Formula & Symmetry & Case & Method & Remark & Result & observed \\
\hline
Ga3AlP2Sb2 & Pm & - & HSE06 & - & calculated largest E$_g$ near the Fermi energy 0.565 eV; calculated gap between the highest occupied and lowest unoccupied levels 0.565 eV & - \\
La$_2$FeAlO$_6$ & C2/m, #12 & - & DD-r²SCANH & not the ground state & calculated largest E$_g$ near the Fermi energy 3.967 eV; calculated gap between the highest occupied and lowest unoccupied levels 3.967 eV; maximum local spin moment 4.169 μB & - \\
Hg$_3$AsS$_4$Cl & P6$_3$mc, #186 & - & HSE06 & - & calculated largest E$_g$ near the Fermi energy 2.523 eV; calculated gap between the highest occupied and lowest unoccupied levels 2.523 eV & optical gap = 2.41 eV (taken as an indirect gap, at room temperature, from a Tauc plot of absorption, on a single crystal) \\
ZrTi$_2$GeO$_8$ & C222, #21 & $\mathrm{V_{O}}^{×}$ defect (next to 2 Ti and 1 Zr), 72-atom cell & RS-DDH & - & calculated largest E$_g$ near the Fermi energy 3.126 eV; calculated gap between the highest occupied and lowest unoccupied levels 1.392 eV & - \\
Sc2HfSiO7 & Cm & - & HSE06 & - & calculated largest E$_g$ near the Fermi energy 6.416 eV; calculated gap between the highest occupied and lowest unoccupied levels 6.416 eV & - \\
AgNCO & P2$_1$/m, #11 & $\mathrm{S_{O}}$ defect, 1 in 8 & GW (G0W0 from PBEsol) & - & calculated largest E$_g$ near the Fermi energy 2.880 eV; calculated gap between the highest occupied and lowest unoccupied levels 2.880 eV & - \\
Cd$_4$Hg$_3$SeTe$_6$ & P1, #1 & - & HSE12 & - & calculated largest E$_g$ near the Fermi energy 0.925 eV; calculated gap between the highest occupied and lowest unoccupied levels 0.925 eV & - \\
Rb$_2$Cu$_2$STe & Amm2, #38 & $\mathrm{As_{S}}$ defect, 1 in 6 & PBEsol & - & calculated largest E$_g$ near the Fermi energy 1.176 eV; calculated gap between the highest occupied and lowest unoccupied levels 0.000 eV & - \\
Mg$_{14}$CoGe$_{13}$O$_{42}$ & R3, #146 & - & HSE06 & doubtful & calculated largest E$_g$ near the Fermi energy 3.023 eV & - \\
In$_2$Ga$_6$P$_7$As & R3m, #160 & $\mathrm{Hg_{Ga}}$ defect (site 6 of 6), 1 in 18 & OFR2 & - & calculated largest E$_g$ near the Fermi energy 0.784 eV; calculated gap between the highest occupied and lowest unoccupied levels 0.000 eV & - \\
CuInSiO4 & Imma & - & optB86b-vdW & - & calculated largest E$_g$ near the Fermi energy 0.311 eV; calculated gap between the highest occupied and lowest unoccupied levels 0.311 eV & - \\
theta-Al$_2$O$_3$ & - & - & HSE06 & - & calculated largest E$_g$ near the Fermi energy 6.584 eV; calculated gap between the highest occupied and lowest unoccupied levels 6.584 eV & band gap = 7.4 eV (θ) \\
BaScAgS2Se & Cmcm & Cd substituting for Ag, 1 in 6 & r²SCAN+rVV10 & - & calculated largest E$_g$ near the Fermi energy 1.470 eV; calculated gap between the highest occupied and lowest unoccupied levels 0.000 eV & - \\
Ba$_4$NiO$_6$ & R$\bar{3}$c, #167 & $\mathrm{V_{O}}^{×}$ defect, 44-atom cell & r²SCAN0 & doubtful: the cells may be in different spin or electronic states, so their differences needn't come from the stated change & calculated largest E$_g$ near the Fermi energy 3.081 eV; calculated gap between the highest occupied and lowest unoccupied levels 3.081 eV & - \\
Ag$_2$CrGaF$_8$ & Cmmm, #65 & - & HSE06 & - & calculated largest E$_g$ near the Fermi energy 4.051 eV; calculated gap between the highest occupied and lowest unoccupied levels 4.051 eV; maximum local spin moment 2.556 μB & - \\
Cd3Hg2Se5 & Cm & In substituting for Cd (site 2 of 2), 1 in 9 & HSE06 & - & calculated largest E$_g$ near the Fermi energy 0.595 eV; calculated gap between the highest occupied and lowest unoccupied levels 0.000 eV & - \\
Ga$_7$AlP$_8$ & Pm, #6 & - & r²SCAN+rVV10 & - & calculated largest E$_g$ near the Fermi energy 1.723 eV; calculated gap between the highest occupied and lowest unoccupied levels 1.723 eV & - \\
Rb4HCl2Br & P2/m & - & HSE06 & - & calculated largest E$_g$ near the Fermi energy 4.445 eV; calculated gap between the highest occupied and lowest unoccupied levels 4.445 eV & - \\
chalcopyrite MgSiP2 & I-42d & - & DD-r²SCANH & - & calculated largest E$_g$ near the Fermi energy 2.236 eV; calculated gap between the highest occupied and lowest unoccupied levels 2.236 eV & band gap = 2.34 eV (chalcopyrite, UV-vis-NIR transmittance) \\
Ag$_2$HgSiS$_4$ & Pmn2$_1$, #31 & $\mathrm{Au_{Hg}}$ defect, 1 in 4 & r²SCAN & - & calculated largest E$_g$ near the Fermi energy 1.056 eV; calculated gap between the highest occupied and lowest unoccupied levels 0.000 eV & - \\
BaCaTe$_4$ & P4/nbm, #125 & $\mathrm{Sr_{Ca}}$ defect, 1 in 8 & HSE06 & - & calculated largest E$_g$ near the Fermi energy 0.930 eV; calculated gap between the highest occupied and lowest unoccupied levels 0.930 eV & - \\
PbSe$_2$ & I4/mcm, #140 & - & HISS & - & calculated largest E$_g$ near the Fermi energy 0.452 eV; calculated gap between the highest occupied and lowest unoccupied levels 0.452 eV & - \\
InSb$_5$Te$_9$ & P1, #1 & $\mathrm{Sb_{Te}}^{×}$ defect (site 5 of 9), 30-atom cell & HSE06+D3(BJ) & - & calculated largest E$_g$ near the Fermi energy 0.337 eV; calculated gap between the highest occupied and lowest unoccupied levels 0.000 eV & - \\
Sr2AlO3H & I4mm & neutral Al vacancy, 35-atom cell & HSE06 & - & calculated largest E$_g$ near the Fermi energy 3.533 eV; calculated gap between the highest occupied and lowest unoccupied levels 0.942 eV; total spin moment m$_s$ of the cell 1 μB; maximum local spin moment 0.866 μB & - \\
alpha-quartz GeO$_2$ & P3$_1$21, #152 & - & HISS & - & calculated largest E$_g$ near the Fermi energy 6.834 eV; calculated gap between the highest occupied and lowest unoccupied levels 6.834 eV & band gap = 6.6 eV (hexagonal, quartz type) \\
YScAs$_2$O$_8$ & I$\bar{4}$m2, #119 & $\mathrm{V_{O}}^{×}$ defect (site 2 of 2), 48-atom cell & HSE06 & - & calculated largest E$_g$ near the Fermi energy 4.869 eV; calculated gap between the highest occupied and lowest unoccupied levels 4.869 eV & - \\
AuCoO$_2$ & P6$_3$/mmc, #194 & - & HSE06 & - & calculated largest E$_g$ near the Fermi energy 1.508 eV; calculated gap between the highest occupied and lowest unoccupied levels 1.508 eV & - \\
Cs$_2$SrCdCl$_6$ & Fm$\bar{3}$m, #225 & $\mathrm{Cd_{Sr}}^{×}$ defect, 40-atom cell & GW (G0W0 from PBE) & - & calculated largest E$_g$ near the Fermi energy 5.341 eV; calculated gap between the highest occupied and lowest unoccupied levels 5.341 eV & - \\
ZrSeTe & - & sheet & HSE06 & - & calculated largest E$_g$ near the Fermi energy 0.472 eV; calculated gap between the highest occupied and lowest unoccupied levels 0.472 eV & - \\
alpha-Zn$_3$V$_2$O$_8$ & - & $\mathrm{Br_{O}}$ defect (4-fold site), 1 in 16 & HISS & doubtful & calculated largest E$_g$ near the Fermi energy 3.992 eV & undoped Zn3V2O8 (Cmce): band gap = 2.96 eV (powder, UV-vis absorption edge with integrating sphere) \\
Cs$_2$TeI$_4$ & I4/mmm, #139 & $\mathrm{V_{I}}^{×}$ defect, 28-atom cell & HSE06 & - & calculated largest E$_g$ near the Fermi energy 1.517 eV; calculated gap between the highest occupied and lowest unoccupied levels 1.517 eV; total spin moment m$_s$ of the cell 1 μB; maximum local spin moment 0.472 μB & - \\
Pb$_4$SeTe$_3$ & Pm, #6 & $\mathrm{V_{Pb}}^{×}$ defect (site 1 of 4), 32-atom cell & HSE06 & - & calculated largest E$_g$ near the Fermi energy 0.636 eV & - \\